Ni5Rh3 [I-4m2]
functional: DFT-LDA
calculated band-gap energy: 0.00 eV

Ti2CuCo3 [P3m1], at 4.5 gigapascals
functional: GGA-PBEsol
calculated band-gap energy: 0.00 eV

Ag2Sb2SeS5 [Cm], at 3 gigapascals
functional: OFR2
calculated band-gap energy: 0.00 eV

Zn2MnBa2As2O2 [I4/mmm], ferromagnetic (101) planes stacked antiferromagnetically
functional: HSE06 hybrid DFT
calculated band-gap energy: 0.00 eV

GeF4 [C2/c]
functional: vdW-DF-cx
calculated band-gap energy: 6.00 eV

WNb6TaC4 [P3m1]
functional: optB86b-vdW
calculated band-gap energy: 0.00 eV

CrMn2GeS6 [R3], +1.5% axial strain in the [0001] direction
functional: GGA-PBEsol
calculated band-gap energy: 0.00 eV

C2H7N3S2 [P-1]
functional: rVV10
calculated band-gap energy: 1.41 eV

Cu3AsTe4 [I-42m], at the lattice parameters of Cu3SbTe4
functional: r2SCAN meta-GGA
calculated band-gap energy: 0.00 eV

4H(a)-tantalum diselenide, +4.5% equibiaxial strain in (0001)
functional: r2SCAN+rVV10
calculated band-gap energy: 0.00 eV
measured: unstrained TaSe2 (P63/mmc): band gap = 0 eV (a metal, no gap)

Ti2Ta5 [R-3m], +2% uniaxial strain along [11-20]
functional: r2SCAN-L
calculated band-gap energy: 0.00 eV

FeCo2Ge [P4/mmm], -0.8% biaxial strain in the (001) plane
functional: r2SCAN meta-GGA
calculated band-gap energy: 0.00 eV

magnesium tetraboride [Pnma], +1.2% equibiaxial strain in (100)
functional: SCAN+rVV10
calculated band-gap energy: 0.42 eV

ordered Ta0.1Nb0.9 [P4/mmm], -1% equibiaxial strain in (001)
functional: LAK
calculated band-gap energy: 0.00 eV

BaCoC2O6 [R-3m], no spin
functional: GGA-PBEsol
remark: doubtful: the cells may be in different spin or electronic states, so their differences needn't come from the stated change
calculated band-gap energy: 0.00 eV

Ga2In4Se5S [P3m1], +2.4% uniaxial deformation along [1-100], cell otherwise fixed
functional: B3PW91
remark: doubtful: a control may not isolate what it is meant to, or may not be quite as described
calculated band-gap energy: 1.31 eV

Cu3Li [Pm-3m]
functional: DFT-LDA
calculated band-gap energy: 0.00 eV

BaMoO4 [I41/amd]
functional: GGA-PBEsol
calculated band-gap energy: 3.90 eV
measured: BaMoO4 (scheelite, I41/a): optical gap = 4.5 eV (powder, ball-milled 5 h at 500 rpm, crystallite size 24 nm, UV-Vis absorption)

CrTa4NbSi6 [P2/m]
functional: HISS
calculated band-gap energy: 0.00 eV

Al4Cu2WNb [C222], C222-ordered
functional: HSE12s
calculated band-gap energy: 0.00 eV

GeF2 [P4/nmm]
functional: r2SCAN meta-GGA
calculated band-gap energy: 3.96 eV

MnFe8Pt2Pd [Amm2]
functional: r2SCAN+rVV10
remark: not the ground state
calculated band-gap energy: 0.00 eV

TiScNa2O4 [P2/m]
functional: PBEsol+DMFT
calculated band-gap energy: 0.34 eV

FeRuTiGe [F-43m]
functional: PBE0
calculated band-gap energy: 2.02 eV

CoRuZrSi2 [F222]
functional: HSE06 hybrid DFT
calculated band-gap energy: 0.00 eV

CH5NS2 [Pc], at 4 GPa
functional: rVV10
calculated band-gap energy: 1.11 eV

Er2TeS [R-3m]
functional: HSE06 hybrid DFT
calculated band-gap energy: 0.00 eV

niobium diselenide [P42/mnm]
functional: TASK
calculated band-gap energy: 0.00 eV
measured: NbSe2 (trigonal prismatic polymorph): band gap = 0 eV (a metal, no gap)

Zn3AuSr2 [Imm2]
functional: r2SCAN meta-GGA
calculated band-gap energy: 0.00 eV

Al3Ni2Cr [P4/mmm]
functional: BEEF-vdW
remark: not the ground state
calculated band-gap energy: 0.00 eV

InAl5As3Bi3 [P3m1], on the lattice of InAl5As3Sb3
functional: r2SCAN meta-GGA
calculated band-gap energy: 0.15 eV

MgCd7O8 [Cm]
functional: PBE0@PBE
calculated band-gap energy: 1.98 eV